Simulation summary

Compound; Space group; Case; Method; Remark; Result; measured
ordered Mg₀.₅Zn₀.₅O; Cm; -; HSE06@PBE; -; computed Eg^dir 3.875 eV; Mg0.5Zn0.5O (alloy, P63mc): band gap 4.5 eV (film)
Ge3Pb5O8; Imm2; -; DFT (PBEsol); -; "ρ 8.079 g/cm3; average distance from each atom to its closest neighbor 2.135 Å; a-axis length 5.346 Å; cell parameter along the b axis 5.436 Å; lattice parameter c 19.55 Å; ⟨dNN⟩ (Ge site, 4-fold coordination) 2.051 Å"; -
Hf1 Ni3; P6₃/mmc; -; DFT (PBEsol); -; V/N 12.4 Å3/atom; -
Fe1 Ru1; P4/mmm; under uniaxial strain of +0.5% in the [100] direction; DFT (PBE); doubtful; V/N 12.2 Å3/atom; -